DFT results

HSEsol predicts that Cu substituting for W (4-fold site) in La2W3O12 (C2/c) (1 in 6) (remark: doubtful: the cell isn't fully relaxed) has a theoretical maximum gap around the Fermi energy of 3.438 eV, a theoretical gap between the highest occupied and lowest unoccupied levels of 3.438 eV, a total spin magnetic moment of the cell of 1 μ_B and a largest atomic spin magnetic moment of 0.711 μ_B.
HSE06 predicts that a neutral V_In center in In2GaAl4P7 (No. 44) (28 atoms/cell) (remark: doubtful: the moment doesn't fit the electron count, so bands are partly filled on this k-mesh) has a theoretical maximum gap around the Fermi energy of 1.098 eV, a theoretical gap between the highest occupied and lowest unoccupied levels of 0.000 eV, a total spin magnetic moment of the cell of 2 μ_B and a largest atomic spin magnetic moment of 0.478 μ_B.
HSE06 gives V substituting for Cr in Cu2CrSe4 (P-42m) (1 in 4) a theoretical maximum gap around the Fermi energy of 0.801 eV and a theoretical gap between the highest occupied and lowest unoccupied levels of 0.000 eV.
HSE06 predicts that Co substituting for Mg (4-fold site) in Mg2SiO4 (Cmc21) (1 in 12) has a theoretical maximum gap around the Fermi energy of 5.091 eV, a theoretical gap between the highest occupied and lowest unoccupied levels of 5.091 eV, a total spin magnetic moment of the cell of 3 μ_B and a largest atomic spin magnetic moment of 2.669 μ_B. Experimentally, undoped Mg2SiO4 (forsterite, olivine, Pnma) has a band gap of 8.8 eV (approximate).
HSE06 gives a neutral S-on-Se antisite (next to 3 Hg and 1 Zn) in HgZnSSe (Pm) (32-atom cell) a theoretical maximum gap around the Fermi energy of 1.061 eV and a theoretical gap between the highest occupied and lowest unoccupied levels of 1.061 eV.
HLE17 predicts that SrGeN2 (No. 14) has a theoretical maximum gap around the Fermi energy of 3.240 eV and a theoretical gap between the highest occupied and lowest unoccupied levels of 3.240 eV.
r2SCAN0 gives Ca3Mn2O7 (Cmc21) (remark: not the ground state) a theoretical maximum gap around the Fermi energy of 2.837 eV, a theoretical gap between the highest occupied and lowest unoccupied levels of 2.837 eV and a largest atomic spin magnetic moment of 2.708 μ_B. Experiment gives it a band gap of 1.29 eV (polycrystal, 295 K, diffuse reflectance).
PBEsol gives Sc substituting for Zr in K2Li2ZrTe4 (C222) (1 in 4) a theoretical maximum gap around the Fermi energy of 1.307 eV and a theoretical gap between the highest occupied and lowest unoccupied levels of 0.000 eV.
HSE06 predicts that Se substituting for Sb (next to 1 Al and 3 In) in InAlAsSb (Pm) (1 in 6) has a theoretical maximum gap around the Fermi energy of 0.727 eV and a theoretical gap between the highest occupied and lowest unoccupied levels of 0.000 eV.
HSE06 predicts that a Ni_B center in Ca3BPO3 (No. 194) (1-in-6 replacement) has a theoretical maximum gap around the Fermi energy of 2.610 eV, a theoretical gap between the highest occupied and lowest unoccupied levels of 0.000 eV, a total spin magnetic moment of the cell of 3 μ_B and a largest atomic spin magnetic moment of 1.581 μ_B.
r2SCAN0 gives Mo substituting for Ge in Mg2GeO4 (I41/amd) (1 in 4) (remark: doubtful) a theoretical maximum gap around the Fermi energy of 3.359 eV. In the lab, Mg2GeO4 (spinel, Fd-3m) shows an optical gap of 5.1 eV (film, spectroscopic ellipsometry).
r2SCAN+D3(BJ)-ATM predicts that a Ga_Si center in a sheet of SiTe (1-in-18 replacement) has a theoretical maximum gap around the Fermi energy of 0.461 eV and a theoretical gap between the highest occupied and lowest unoccupied levels of 0.000 eV.
CAM-B3LYP gives a Te_Zr center in BaZrO3 (No. 140) (1-in-8 replacement) a theoretical maximum gap around the Fermi energy of 5.514 eV and a theoretical gap between the highest occupied and lowest unoccupied levels of 5.514 eV. As measured, undoped BaZrO3 (cubic perovskite, Pm-3m) has a band gap of 5.3 eV.
PBEsol gives a Te_S center (site 2 of 4) in Mg2Cd3S4Se (No. 44) (1-in-20 replacement) a theoretical maximum gap around the Fermi energy of 1.529 eV and a theoretical gap between the highest occupied and lowest unoccupied levels of 1.529 eV.
Hartree-Fock predicts that a H_O center (site 2 of 5) in Ba2TiSnO6 (No. 25) (H doping level: 4.17%) (remark: doubtful: the run may have ended in a false, metastable or unconverged electronic or spin state) has a theoretical maximum gap around the Fermi energy of 8.694 eV and a theoretical gap between the highest occupied and lowest unoccupied levels of 0.000 eV.
HISS predicts that a neutral Cu_i center in VB2F8 (No. 12) (33 atoms/cell) has a theoretical maximum gap around the Fermi energy of 2.925 eV, a theoretical gap between the highest occupied and lowest unoccupied levels of 2.925 eV, a total spin magnetic moment of the cell of 10 μ_B and a largest atomic spin magnetic moment of 2.693 μ_B.
HSE06 gives a Br_Se center (next to 2 Mo and 1 Sn) in a sheet of SnMoSe4 (1-in-24 replacement) a theoretical maximum gap around the Fermi energy of 0.201 eV and a theoretical gap between the highest occupied and lowest unoccupied levels of 0.000 eV.
HSE06 gives a Bi_Te center in Rb2Cu2HfTe4 (No. 21) (1-in-16 replacement) a theoretical maximum gap around the Fermi energy of 0.940 eV, a theoretical gap between the highest occupied and lowest unoccupied levels of 0.771 eV, a total spin magnetic moment of the cell of 1 μ_B and a largest atomic spin magnetic moment of 0.257 μ_B.
mBEEF predicts that Br substituting for Li in LiLa2FeO6 (R-3) (1 in 4) (remark: not the ground state; doubtful: the run may have ended in a false, metastable or unconverged electronic or spin state) has a theoretical maximum gap around the Fermi energy of 0.330 eV and a theoretical gap between the highest occupied and lowest unoccupied levels of 0.000 eV.
HISS gives a neutral Al_Ga center (site 4 of 4) in Ga4Al3N7 (No. 8) (28 atoms/cell) a theoretical maximum gap around the Fermi energy of 5.006 eV and a theoretical gap between the highest occupied and lowest unoccupied levels of 5.006 eV.
mBEEF predicts that cubic La2O3 has a theoretical maximum gap around the Fermi energy of 4.250 eV and a theoretical gap between the highest occupied and lowest unoccupied levels of 4.250 eV. Experimentally, La2O3 (C-form, Ia-3) has an optical gap of 5.6 eV (film, onset of strong absorption, UV absorption edge).
PBEsol+D3 predicts that a neutral V_N center (site 5 of 5) in In4AlN5 (No. 8) (30 atoms/cell) has a theoretical maximum gap around the Fermi energy of 1.374 eV and a theoretical gap between the highest occupied and lowest unoccupied levels of 0.000 eV.
HSE06 predicts that a Sn_Ga center in ZnGaAsS (No. 160) (1-in-13 replacement) has a theoretical maximum gap around the Fermi energy of 1.696 eV and a theoretical gap between the highest occupied and lowest unoccupied levels of 0.000 eV.
HSE03 predicts that Cu2ZnSiS4 (No. 31) has a theoretical maximum gap around the Fermi energy of 2.421 eV and a theoretical gap between the highest occupied and lowest unoccupied levels of 2.421 eV. Experimentally, it has a band gap of 2.94 eV (orthorhombic, wurtzite-derived).
HSE06 gives a neutral Cd_Mg center (6-fold site) in Mg3CdSn2O8 (No. 44) (28 atoms/cell) a theoretical maximum gap around the Fermi energy of 2.926 eV and a theoretical gap between the highest occupied and lowest unoccupied levels of 2.926 eV.
PBE0-1/3 predicts that Cs2Al2As2O9 (P-1) has a theoretical maximum gap around the Fermi energy of 7.527 eV and a theoretical gap between the highest occupied and lowest unoccupied levels of 7.527 eV.
TM gives a neutral Fe_P center in filled skutterudite ThFe4P12 (34 atoms/cell) a theoretical maximum gap around the Fermi energy of 0.351 eV and a theoretical gap between the highest occupied and lowest unoccupied levels of 0.351 eV.
PBEsol gives a P_O center (site 15 of 15) in Al10Ge2O19 (No. 36) (1-in-38 replacement) (remark: doubtful) a theoretical maximum gap around the Fermi energy of 0.228 eV.
r2SCAN+rVV10 predicts that an Ag_Zr center in orthorhombic perovskite SrZrO3 (No. 62) (1-in-8 replacement) (remark: doubtful) has a theoretical maximum gap around the Fermi energy of 2.798 eV.
HSE06 gives In6NP4As (No. 146) a theoretical maximum gap around the Fermi energy of 0.471 eV and a theoretical gap between the highest occupied and lowest unoccupied levels of 0.471 eV.
PBE0 gives a Zr_Sn center in chalcopyrite ZnSnAs2 (1-in-8 replacement) a theoretical maximum gap around the Fermi energy of 1.613 eV and a theoretical gap between the highest occupied and lowest unoccupied levels of 1.613 eV. As measured, undoped ZnSnAs2 (I-42d) has a band gap of 0.7 eV (polycrystal, thermal gap from Arrhenius slope of high-temperature conductivity).
DD-r2SCANH gives K2Sb2SeTe3 (No. 1) a theoretical maximum gap around the Fermi energy of 1.867 eV and a theoretical gap between the highest occupied and lowest unoccupied levels of 1.867 eV.